Calculated properties

Measurements on Ga2PAs (alloy, F-43m) find a band gap of 2.0 eV (300 K). Calculations on CuPt-ordered Ga₂PAs with WC yield a calculated maximum bandgap in the neighbourhood of the Fermi energy of 0.846 eV and a calculated E_LUMO − E_HOMO of 0.846 eV.

Calculations on Ge1 Ni8 Si6 Sn1 (space group Amm2) with MACE-MPA-0 (machine-learned potential) (remark: doubtful: it relaxed to a cell whose proportions differ from the given one's by over 8%) yield a Hill shear modulus of 56.79 GPa, a modulus of elasticity (Hill average) of 152.2 GPa, a frequency of the highest optical mode at Γ in the computed cell of 343.9 cm-1, a formation energy referenced to the Pmm2 phases of Ni₄GeSi₃ and Ni₄SnSi₃ of 2.743 meV per atom, a Hill-averaged Poisson ratio of 0.340 and a speed of sound (longitudinal, polycrystalline) of 5.807 km/s.